PBEsol gives Hf4AuSiC2 [P-6m2] a density of states within about 0.2 eV of the Fermi energy of 0.472 states/eV per atom, a G_VRH of 82.87 GPa, a VRH Young's modulus of 214.4 GPa, a C11 of 291.4 GPa, a C12 of 102.3 GPa and a C13 of 116.6 GPa.

r2SCAN gives CdPb4STe4 [R-3m] (at a pressure of 2 GPa) a unit cell dimension a of 4.422 angstrom, a c of 53.97 angstrom, a density of 8.086 g/cm³, an average nearest-neighbor distance ⟨dNN⟩ of 3.084 angstrom, a smallest first-neighbour distance of sulfur of 2.992 angstrom and a longest S–neighbour distance in the first coordination sphere of 2.992 angstrom.

r2SCAN-L gives MgAgSb [F-43m] a density of states within about 0.2 eV of the Fermi energy of 0.146 states/eV per atom.

r2SCAN gives Ni4PdCo [Cmmm] ((001) biaxial strain, ε = +2.25%) a density of states within about 0.2 eV of the Fermi energy of 1.053 states/eV per atom, a spin polarization around the Fermi energy of -71.21 %, a largest single-site spin moment (m_max) of 2.121 μB, a strain-induced change in total energy of 3.266 meV atom⁻¹ and an average of the two in-plane principal stresses (tension taken as positive) of 2.918 GPa.

PBEsol gives SrMg2Ag4 [I4/mmm] a formation energy per atom of -0.24 eV per atom.

rev-vdW-DF2 predicts that PtMo2S6 [C2/m] (fixed Sn2PtS6 cell) has a calculated VBM–CBM gap of 0.00 eV.

PBEsol+DMFT predicts that Mo2VTa2 [R-3m] has a largest persistent d-electron local moment in the paramagnet of 0.200 μB, a largest instantaneous d-shell magnetic moment of 1.864 μB and a quasiparticle mass renormalisation of 1.107.

PET-MAD-S 1.6+D3(BJ) (machine-learned potential) gives GaAlIn4P2As4 [Cm] (remark: without LO-TO splitting) a highest optical phonon frequency at Γ of 361 1/cm.

PET-OMAD-S (machine-learned potential) gives AlGaPSb [Pmc21] a Debye temperature (elastic) of 318.7 K.

r2SCAN predicts that AlCuBe2S4 [I-42m] has a lowest Γ-point phonon frequency excluding acoustic modes (imaginary reported as negative) of 127.4 1/cm, an average ε∞ of 5.500, a n∞ (orientational average) of 2.345 and a birefringence (ne − no) of 0.015.

LDA+U predicts that OsFeC8O8 [C2/m] (remark: doubtful) has an average electron effective mass of 1.82 m_e.

LDA gives SnPt2AgSr [I-4m2] (fixed SrMgPt2Sn cell) a density of states within about 0.2 eV of the Fermi energy of 0.480 states/eV per atom.

LDA predicts that Ti2N2O [I4/mmm] has a formation energy per atom of -2.27 eV per atom.

r2SCAN predicts that Ga4BAs5 [I-4m2] (+2% uniaxial strain along [100]) has a volume of 21.0 Å³/atom.

rVV10 predicts that SrLa2O4 [C2/m] has a G_VRH of 11.60 GPa, a VRH Young's modulus of 32.34 GPa, an isotropic Poisson ratio (VRH) of 0.394, an isotropic aggregate VP of 3.479 km/s and a polycrystalline shear wave velocity of 1.455 km/s.

TASK predicts that InGdO3 [R-3c] has a net magnetization of 1.40 μB per atom.

PET-OMAD-S (machine-learned potential) gives Al6P5As [P-4m2] (remark: without LO-TO splitting) a highest optical phonon frequency at Γ of 472 1/cm.

rVV10 gives RhBiI6 [C2] (under uniaxial strain of -1.5% in the [100] direction) (remark: without LO-TO splitting) a highest optical phonon frequency at Γ of 188 1/cm.

HSE06 gives AlGa5In2As8 [P3m1] a calculated lowest direct band-gap energy E_dir of 0.737 eV and a directionally averaged hole effective mass (harmonic mean) of 0.204 m_e.

PBEsol predicts that CdHg4Te5 [I-4] (remark: without LO-TO splitting) has a highest optical phonon frequency at Γ of 148 1/cm. Measurements on Hg0.8Cd0.2Te (alloy, F-43m) find a highest zone-centre phonon of 154.2 cm⁻¹ (film, 30 K, far-infrared reflectivity).

rVV10 gives Sn3Pt2S8Se2 [P3m1] (remark: doubtful: the gap is so narrow that the bands may be crossed or inverted) a calculated VBM–CBM gap of 0.13 eV.

SOGGA11-X gives WO2 [R3m] a calculated lowest direct band-gap energy E_dir of 4.002 eV.

WC predicts that Zn3CdSe3Te [P3m1] has an average electron effective mass of 0.07 m_e.

r2SCAN+rVV10 gives Ba2SrSiCl2 [Immm] a volume of 33.6 Å³/atom.